First-principles data

[MACE-MPA-0 (machine-learned potential)] Ca2HfRuO6 (I4/m, no. 87) (remark: without LO-TO splitting): highest-frequency Γ mode without LO–TO splitting = 780 1/cm
[DFT (PBE)] Ga4Sb3Bi (P-43m): unit-cell edge length a = 6.272 Å, theoretical density = 5.741 g/cm³, mean nearest-neighbor separation = 2.710 Å, shortest Ga–X distance (X in the first shell) = 2.703 Å, first-shell Ga bond distance (max.) = 2.756 Å
[DFT (PBEsol)] PtAg3 (P2/m, no. 10): theoretical energy band gap = 0.00 eV
[DFT (PBEsol)] quartz-type BPO4 (P3_121, no. 152), +3% biaxial strain parallel to (0001), zero out-of-plane strain: mean nearest-neighbor separation = 1.483 Å, shortest B–X distance (X in the first shell) = 1.472 Å, first-shell B bond distance (max.) = 1.472 Å
[PBE+U] VP2O7 (P2_1, no. 4), +2.4% (100) biaxial strain: net spin moment = 0.10 Bohr magnetons per atom
[optB88-vdW] LiNbO2 (P6_3/mmc, no. 194), -2% (11-20) biaxial strain: harmonic mean of the directional hole effective masses = 0.628 m_e
[vdW-DF] Ba2CaWO6 (I4/m, no. 87), -4.5% (110) biaxial strain (remark: doubtful): harmonic mean of the directional hole effective masses = 2.359 m_e
[DFT-LDA] LuInGa2O6 (P-3m1, no. 164): theoretical energy band gap = 1.68 eV
[r2SCAN meta-GGA] vaterite CaCO3 (Ama2 model): theoretical minimum direct band gap = 5.577 eV
[DFT (PBE)] Ir4SiPd (P-6m2, no. 187) (remark: doubtful): DOS within ~0.2 eV of EF = 0.856 states/eV per atom
[DFT (PBE)] NiPt (P-6m2, no. 187) (remark: doubtful): mean Fermi speed = 2.413 10⁵ m/s
[DFT (PBEsol)] Ge3NbO8 (P-4m2): mean atomic volume = 10.1 A^3/atom
[DFT (PBE)] ordered Sn0.25Ge0.75O (Pm, no. 6): harmonic mean of the directional hole effective masses = 0.577 m_e
[PET-OMAD-S (machine-learned potential)] alpha-quartz SiO2 (P3_221, no. 154), +1% (0001) biaxial strain (remark: without LO-TO splitting): highest-frequency Γ mode without LO–TO splitting = 1126 1/cm [lab value: unstrained SiO2 (P3221): highest zone-centre phonon 1157 cm⁻¹ (1.5 K, infrared reflectivity fit)]
[DFT (PBE)] RhCo2Pt3 (P4/mmm, no. 123), [100] axis strained by +1%, remaining dimensions unchanged: net spin moment = 0.81 Bohr magnetons per atom
[DFT (PBE)] Ga2B2N3P (Amm2, no. 38): theoretical minimum direct band gap = 0.697 eV
[DFT (PBEsol)] HfTi2VO8 (P-4m2), +3.6% biaxial strain in the (001) plane, other dimensions held: theoretical energy band gap = 0.00 eV
[r2SCAN+rVV10] Si3GeO8 (Pmmm): harmonic mean of the directional hole effective masses = 1.261 m_e
[GW (G₀W₀@PBE)] cubic BiF3: theoretical minimum direct band gap = 5.734 eV
[PBE+D4] 3C-SiC (F-43m): mean atomic volume = 10.3 A^3/atom [lab value: volume 10.35 Å³/atom (diffraction)]
[DFT-LDA] Mg2ZnO3 (I4/mmm), +0.8% uniaxial strain along [100]: mean atomic volume = 9.3 A^3/atom
[PBE0] NbBr4 (C2/m, no. 12), +3% (100) biaxial strain: theoretical energy band gap = 2.45 eV
[DFT (PBE)] Ga5C3N (P6_3mc, no. 186), at the lattice parameters of Al5C3N: harmonic mean of the directional hole effective masses = 0.436 m_e
[DFT (PBE)] GaAl2P3 (I-4m2, no. 119): theoretical minimum direct band gap = 1.835 eV